When Ir₃In [Pm3̄m] is calculated with DFT (r2SCAN), the cell volume per atom is 15.4 Å^3/atom. When SrAg2S2 [P-3m1] is calculated with SCAN, the cell volume per atom is 22.1 Å^3/atom. We ran AM05 on Zn₂Mg₂SeTe₃ [R3m] (-1% [112̄0] uniaxial strain) and found that its cell volume per atom is 29.1 Å^3/atom. We ran optPBE-vdW on Ba4LiZn [P4/mmm] and found that its cell volume per atom is 45.4 Å^3/atom. When BeZnPbSiAs4 [I-4] is calculated with DFT (r2SCAN), the cell volume per atom is 22.5 Å^3/atom. When Ca₂MgS₃ [P3̄m1] is calculated with SCAN+rVV10, the cell volume per atom is 21.0 Å^3/atom. When AuNO₂F₆ [P2/m] (at 1 gigapascals) is calculated with rVV10, the cell volume per atom is 12.6 Å^3/atom. When Y₃GaN [Pm3̄m] is calculated with hybrid DFT (HSE06), the cell volume per atom is 21.2 Å^3/atom. We ran BLYP on ordered Sn₀.₇₅Si₀.₂₅O₂ [Cmmm] and found that its cell volume per atom is 11.7 Å^3/atom. When BeZn2CdS4 [P-42m] is calculated with SevenNet-0 (machine-learned potential), the cell volume per atom is 19.9 Å^3/atom. We ran AM05 on BaAlAu₂Ga [I4̄m2] and found that its cell volume per atom is 22.5 Å^3/atom. We ran HSEsol on RbRhF6 [R-3m] and found that its cell volume per atom is 16.3 Å^3/atom. We ran EAM (force field) on Zr₈CoNi₃ [P422] and found that its cell volume per atom is 17.9 Å^3/atom. When In7N2P4As [R3m] (-0.75% uniaxial strain along [11-20]) is calculated with hybrid DFT (HSE06), the cell volume per atom is 22.9 Å^3/atom. We ran optB86b-vdW on BaSn2N2 [R-3m] and found that its cell volume per atom is 19.8 Å^3/atom. We ran PET-OMAD-S (machine-learned potential) on PdCuGa₂ [P4/mmm] and found that its cell volume per atom is 13.8 Å^3/atom. When AgTeO₃ [P2₁/m] is calculated with MACE-MPA-0 (machine-learned potential), the cell volume per atom is 14.6 Å^3/atom. When In3BN4 [P-43m] (at 9 GPa) is calculated with DFT (r2SCAN), the cell volume per atom is 11.9 Å^3/atom. When CaAuLi [Imm2] (at 6 gigapascals) is calculated with DFT (LDA), the cell volume per atom is 18.5 Å^3/atom. As measured, PtS2 (P-3m1) has a volume of 18.26 Å³/atom (diffraction). We ran MACE-MPA-0+D3(BJ) (machine-learned potential) on 1T-PtS₂ [P3̄m1] and found that its cell volume per atom is 18.3 Å^3/atom. We ran HSE12s on GaAl₃N₃As [P3m1] and found that its cell volume per atom is 13.0 Å^3/atom. When CaMgSbI [R3̄m] is calculated with r2SCAN+D3(BJ), the cell volume per atom is 33.0 Å^3/atom. When MgIn₈ [I4/mmm] is calculated with DFT (LDA), the cell volume per atom is 24.4 Å^3/atom. We ran r2SCAN+D4 on FrICl₂ [R3̄m] and found that its cell volume per atom is 36.6 Å^3/atom.